Crystal & Symmetry & System & Method & Remark & Result & experiment \\
\hline
MgCdSeS & P1 & - & SCAN+rVV10 & - & ΔE$_f$ -1.09 eV/atom & - \\
tetragonal SnAlRe & I4mm & - & hybrid DFT (HSE06) & doubtful & hole conductivity effective mass (directional harmonic mean) 0.410 mₑ & - \\
MgCd3Hg2Se6 & P3m1 & - & DFT-PBEsol & - & elastic stiffness constant C$_{44}$ 12.39 GPa; Voigt-Reuss-Hill Poisson ratio ν$_{VRH}$ 0.371; isotropic aggregate V$_P$ 3.378 km/s; S-wave velocity of the polycrystalline material 1.528 km/s; Debye temperature Θ$_D$ from the average sound velocity 168.8 K & - \\
titanium(IV) oxide(B) & C2/m & - & PET-OMAD-S (machine-learned potential) & - & volume 11.8 Å^3/atom & TiO2 (P42/mnm): volume 10.41 Å³/atom (diffraction) \\
PtAu & P-3m1 & - & DFT (r2SCAN) & - & phonon-limited in-plane resistivity ρ$_{ab}$ at 300 K 11.78 micro-ohm cm; c-axis ρ$_e$-ph at 300 K 12.57 micro-ohm cm; electron-phonon coupling constant λ 0.484; electronic MFP λ$_e$ (T = 300 K) 8.410 nm & Au0.5Pt0.5 (alloy): resistivity 43.5 μΩ cm (quenched single-phase solid solution, approximate maximum near 50% Au) \\
PbHgSe2 & R3m & - & TASK & - & conduction-band effective mass 0.22 mₑ & - \\
stannite SnCu$_2$BeSe$_4$ & I$\bar{4}$2m & - & PET-OMat-S (machine-learned potential) & - & volume 22.0 Å^3/atom & - \\
CoNiB2 & Amm2 & - & DFT-PBEsol & - & volume 7.7 Å^3/atom & - \\
tetragonal Ga$_5$ZnSc & P4/mmm & fixed YZnGa$_5$ cell & BEEF-vdW & - & average DOS within approximately ±0.2 eV of the Fermi level 0.388 states/eV per atom & - \\
RbK2LaCl6 & R3 & +4.5% uniaxial strain along [0001] & rSCAN & - & theoretical band gap 5.27 eV & - \\
2H-CuAlO2 & P63/mmc & - & DFT (LDA) & doubtful & hole conductivity effective mass (directional harmonic mean) 4.826 mₑ & CuAlO2 (delafossite 3R, R-3m): hole mass 0.9 m_e (single crystal, in the basal plane, 300 K, ARPES) \\
orthorhombic CN & Pnnm & - & DFT-PBEsol & - & average ε$_∞$ 5.290; n$_∞$ (orientational average) 2.300 & CN (Pbca): refractive index 1.462 (film, at 670 nm, 100 K, two-laser interferometry) \\